DFT results

| Compound | Space group | Method | Gap slope with pressure [meV/GPa] | Calculated gap slope with log volume [eV] | Calculated least direct gap slope with log volume [eV] | Hydrostatic bulk modulus [GPa] | experimental value |
|---|---|---|---|---|---|---|---|
| Rb2HgSiTe4 | I-42m | r2SCAN+rVV10 | -95.0 | 1.95 | 1.94 | 20.5 | - |
| Bi2SiO5 | Pnma | DFT (r2SCAN) | -67.5 | 2.59 | 4.61 | 38.3 | Bi2SiO5 (monoclinic ferroelectric, Cc): bulk modulus 69 GPa (300 K, high-pressure synchrotron powder XRD) |